Computed values

LDA predicts that tungsten disulfide [P3̄m1] (remark: doubtful: it includes the strain energy of another functional's geometry) has an energy relative to the trigonal prismatic (2H) structure of 295.1 meV/atom.
LDA (VWN) gives rhombohedral perovskite lanthanum cobaltite (remark: doubtful) a density of states within about 0.2 eV of the Fermi level of 0.574 states/eV per atom.
EAM (force field) gives Co6PtNi [P-6m2] (remark: without LO-TO splitting) a highest zone-center phonon of 311 cm⁻¹.
PBE predicts that AlCsSeTe [Fmmm] (+3% uniaxial strain parallel to [010]) (remark: doubtful) has a hole mass (harmonic mean over directions) of 0.640 m_e.
PBE predicts that ordered FeS₀.₅Se₀.₅ [P2₁/m] (-1% uniaxial strain parallel to [100]) has a magnetic moment of 0.01 μB per atom.
rigid-ion Morse (force field) predicts that SnTiBa₂O₆ [Fm3̄m] ((001)-plane biaxial strain: +2.4%, cell clamped out of plane) has a lowest optical phonon at the zone centre (negative if imaginary) of 115.3 cm⁻¹.
GW (G0W0@PBE) predicts that orthorhombic indium monosulfide (relaxed from the Pnnm structure) has a computed smallest direct gap of 2.193 eV. Experimentally, it has a smallest direct gap of 2.58 eV (orthorhombic, single crystal, 10 K, optical absorption).
AM05 predicts that Hg2MgTe3 [P3m1] has a volume of 35.5 Å³ per atom.